DFT results

Compound & Space group & System & Functional & Result & lab value \\
\hline
KIO4 & I41/a & - & r²SCAN0 & static dielectric constant ε_0 5.4 & static permittivity 5.09 (scheelite structure, polycrystal, 298 K) \\
UN & Fm-3m & - & PBEsol & net spin moment 0.55 Bohr magnetons per atom & - \\
mixed-valence perovskite CsAuBr3 & - & - & r²SCAN+D3 & E_form -1.03 eV atom⁻¹ & - \\
monoclinic NbSe3 (niobium triselenide) & P2_1/m & - & PBEsol & average volume per atom 21.2 A^3/atom & volume 21.30 Å³/atom (diffraction) \\
B1 potassium chloride & - & - & vdW-DF3-opt2 & calculated E_gap 5.06 eV & band gap 8.7 eV (single crystal, direct) \\
Be3Mn4Si3O12S & P-43n & - & AM05 & single-crystal elastic constant C33 160 GPa; single-crystal elastic constant C44 52.0 GPa; single-crystal elastic constant C66 52.0 GPa & - \\
orthorhombic Sb2Se3 & Pnma & on the r2SCAN+rVV10 structure & RPA & energy required to separate the solid into free neutral atoms 2.79 eV atom⁻¹ & cohesive energy 2.82 eV per atom (heats of formation) \\
cubic NiCr2O4 (nickel chromite) & Fd-3m & - & PBE & single-crystal elastic constant C33 200 GPa; single-crystal elastic constant C44 61.0 GPa; single-crystal elastic constant C66 61.0 GPa & C44 83.5 GPa (spinel) \\
NiPS3 & C2/m & - & MS2 & spin moment per Ni atom 1.45 Bohr magnetons & ordered moment 1.05 μB (monoclinic layered honeycomb, for Ni, quoted from earlier experiment) \\
zhangpeishanite (barium fluoride chloride) & - & - & vdW-DF2 & bulk modulus B_0 43 GPa & bulk modulus 62 GPa \\
perovskite potassium nickel trifluoride & Pm-3m & - & LAK & bulk modulus B_0 92 GPa & bulk modulus 83.41 GPa (perovskite, 298 K, isothermal, ultrasonic pulse) \\
tetragonal CsPb2Br5 & - & - & r²SCANh & average volume per atom 35.3 A^3/atom & - \\